Simulation summary

We ran PET-OMAD-S (machine-learned potential) on tetragonal MgSnBi2 [I-42d, tetragonal] and found that its elastic constant C44 is 16.26 GPa, its Poisson's ratio (Hill average) is 0.336, its longitudinal speed of sound in a polycrystal is 2.844 km/s, its transverse speed of sound in a polycrystal is 1.415 km/s and its elastic Debye temperature is 141.4 K. We ran PET-OMat-S (machine-learned potential) on tetragonal CoAu7 [I4/mmm, tetragonal] (remark: not the ground state) and found that its elastic constant C44 is 24.94 GPa, its Poisson's ratio (Hill average) is 0.442, its longitudinal speed of sound in a polycrystal is 2.997 km/s, its transverse speed of sound in a polycrystal is 0.967 km/s and its elastic Debye temperature is 126.8 K. When rhombohedral Zn6S3Se2Te [R3m, rhombohedral] is calculated with PET-OMat-S (machine-learned potential), the elastic constant C44 is 23.85 GPa, the Poisson's ratio (Hill average) is 0.291, the longitudinal speed of sound in a polycrystal is 4.504 km/s, the transverse speed of sound in a polycrystal is 2.447 km/s and the elastic Debye temperature is 286.6 K. When HfZrIr2Co2Tl2 [P-4m2] is calculated with MACE-MPA-0 (machine-learned potential), the elastic constant C44 is 87.43 GPa, the Poisson's ratio (Hill average) is 0.394, the longitudinal speed of sound in a polycrystal is 3.847 km/s, the transverse speed of sound in a polycrystal is 1.611 km/s and the elastic Debye temperature is 211.7 K. When VN [I41md] is calculated with r2SCAN, the elastic constant C44 is 256.2 GPa, the Poisson's ratio (Hill average) is 0.181, the longitudinal speed of sound in a polycrystal is 10.82 km/s, the transverse speed of sound in a polycrystal is 6.750 km/s and the elastic Debye temperature is 1084 K. Experimentally, VN (B1, Fm-3m) has a Debye temperature of 420 K (calorimetric, computed per mole of metal atoms only, low-temperature specific heat). Experimentally, VN (Fm-3m) has a Poisson's ratio of 0.256 (film, VRH average of measured elastic constants). We ran PBEsol on tetragonal HfCr2In [P4/mmm, tetragonal] (remark: not the ground state) and found that its elastic constant C44 is 82.33 GPa, its largest spin moment on one atom is 2.192 μB, its Poisson's ratio (Hill average) is 0.290, its longitudinal speed of sound in a polycrystal is 4.477 km/s, its transverse speed of sound in a polycrystal is 2.436 km/s and its elastic Debye temperature is 318.9 K. When hexagonal CaAgGe [P6_3/mmc, hexagonal] is calculated with PET-OMat-S (machine-learned potential), the elastic constant C44 is 26.36 GPa, the Poisson's ratio (Hill average) is 0.257, the longitudinal speed of sound in a polycrystal is 3.978 km/s, the transverse speed of sound in a polycrystal is 2.274 km/s and the elastic Debye temperature is 267.5 K. When tetragonal Ni4Ag5 [I4/mmm, tetragonal] (on the lattice of Ni4Cu5) is calculated with MACE-MPA-0 (machine-learned potential), the elastic constant C44 is 198.7 GPa, the Poisson's ratio (Hill average) is 0.377, the longitudinal speed of sound in a polycrystal is 6.826 km/s, the transverse speed of sound in a polycrystal is 3.038 km/s and the elastic Debye temperature is 452.2 K.